Calculated properties

- Ti₂CaBaO₆ (P4mm): MACE-MPA-0 (machine-learned potential) G_VRH 48.54 GPa, Hill-averaged Young's modulus 121.5 GPa, elastic modulus C11 290.6 GPa, elastic modulus C12 66.65 GPa, elastic modulus C13 66.60 GPa, elastic modulus C33 50.83 GPa
- TaNbC (P3m1): MACE-MPA-0 (machine-learned potential) G_VRH 104.9 GPa, Hill-averaged Young's modulus 277.4 GPa, elastic modulus C11 438.6 GPa, elastic modulus C12 166.1 GPa, elastic modulus C13 166.8 GPa, elastic modulus C33 458.4 GPa
- L12 FePd₃ (Pm3̄m): EAM (force field) G_VRH 58.64 GPa, Hill-averaged Young's modulus 160.0 GPa, elastic modulus C11 242.2 GPa, elastic modulus C12 174.0 GPa, elastic modulus C44 84.30 GPa, isotropic Poisson ratio (VRH) 0.364; vs measured: C11 = 206 GPa (L12 ordered (Cu3Au type), 80 K), C44 = 90 GPa (L12 ordered (Cu3Au type), 80 K)
- InSc₄YN₆ (C2): SevenNet-l3i5 (machine-learned potential) G_VRH 108.7 GPa, Hill-averaged Young's modulus 271.3 GPa